Computed values

When cubic NbN [Pm-3m] is calculated with PET-OMAD-S (machine-learned potential), the mean atomic volume is 12.5 Å3/atom. As measured, NbN (Fm-3m) has a volume of 10.50 Å³/atom (diffraction). We ran r2SCAN on monoclinic PbTe [P2_1/m] (under an applied pressure of 1.5 GPa) and found that its mean atomic volume is 33.7 Å3/atom. Experiment gives PbTe (Fm-3m) at ambient pressure a volume of 33.60 Å³/atom (diffraction). We ran SevenNet-0 (machine-learned potential) on cubic K2BiRuO6 [Fm-3m] and found that its lowest zone-center optical phonon frequency (negative if imaginary) is -80.68 1/cm. When tetragonal KN3 [P4/mmm] is calculated with WC, the E_f is -0.17 eV atom⁻¹. Measurements on KN3 (I4/mcm) find a formation enthalpy of 1.381 kJ/mol (thermochemical measurement). We ran HSE06 on Nb2InC [R-3m] (remark: doubtful: it includes the strain energy of another functional's geometry) and found that its E_f is -0.52 eV atom⁻¹. When orthorhombic ZrGe2C3 [Imm2] (using the ZrSi2C3 cell parameters) is calculated with GW (G0W0 from r²SCAN), the computed min. direct gap is 1.059 eV. When monoclinic RbKAg2Te2 [C2/m] is calculated with PBEsol, the mean atomic volume is 32.0 Å3/atom. When tetragonal Li2PbGeSe4 [I-42m] is calculated with mBJ, the CBM effective mass is 0.34 mₑ. We ran HSE06 on cubic HfZr3Ir4As4 [P-43m] and found that its CBM effective mass is 0.14 mₑ. When TaPt2 [Cmcm] (-0.75% uniaxial strain along [100]) is calculated with r2SCAN (remark: without LO-TO splitting), the highest Γ-point phonon frequency is 184 1/cm. We ran r2SCAN on PdSi [P4/nmm] and found that its C13 is 121.0 GPa, its C33 is 345.0 GPa, its C44 is 83.82 GPa and its VRH Poisson's ratio is 0.336. When ZrGeO4 [Cmmm] is calculated with SevenNet-l3i5 (machine-learned potential), the bulk modulus is 204 GPa. In experiments on ZrGeO4 (I41/a), the bulk modulus is 238 GPa.